Task: estimate the r2SCAN result for α-alane (AlH3).
Answer: theoretical least direct gap 3.12 eV
In experiments on it, the optical gap is 3.72 eV (powder, UV-vis diffuse reflectance absorption edge).

Q: What does QSGW with the vertex give for scheelite-type CaMoO4 in No. 88 (at the r2SCAN geometry)?
A: The theoretical least direct gap is 6.54 eV.
In experiments on it, the band gap is 4.76 eV (single crystal, optical absorption edge).

Task: estimate the QSGW with the vertex result for scheelite-type PbWO4 in No. 88 (at the r2SCAN geometry).
Answer: theoretical least direct gap 5.67 eV
Experiment gives it an optical gap of 4.3 eV (exciton peak from polarized reflectivity).

Task: estimate the DD-r2SCANH with spin-orbit coupling result for orthorhombic BaBr2 in No. 62 (at the r2SCAN+rVV10 geometry).
Answer: theoretical least direct gap 6.42 eV

Task: estimate the G₀W₀@r2SCAN, plus r2SCAN's shift by spin-orbit coupling result for Nowotny–Juza LiZnP (at the r2SCAN geometry).
Answer: theoretical least direct gap 2.63 eV

Q: What does r2SCAN+D3 give for KSbSe2 in P-1?
A: The theoretical least direct gap is 1.75 eV.

Task: estimate the G₀W₀@PBE result for pyrochlore Sn2Ta2O7 (at the r2SCAN geometry).
Answer: theoretical least direct gap 2.65 eV

Q: What does rVV10 give for Cl4 Te1 in No. 15?
A: The theoretical least direct gap is 2.84 eV.

Q: What does HISS give for Cd1 Ge2 Na2 Se6 in No. 9 (at the r2SCAN+rVV10 geometry)?
A: The theoretical least direct gap is 2.83 eV.

Task: estimate the PBE0 result for Cd1 In2 S4 in No. 227.
Answer: theoretical least direct gap 3.04 eV
Experiment gives Cd1 In2 S4 (Fd-3m) a smallest direct gap of 2.47 eV (300 K, photovoltaic effect).

Task: estimate the mBJ result for half-Heusler DyNiSb (at the r2SCAN geometry) (remark: 4f levels left out).
Answer: theoretical least direct gap 1.12 eV

Q: What does r2SCAN+D4 give for SrCu2O2 in I41/amd?
A: The theoretical least direct gap is 2.07 eV.
In the lab, it shows an optical gap of 3.34 eV (at an unstated temperature, by spectroscopic ellipsometry, on a polycrystal).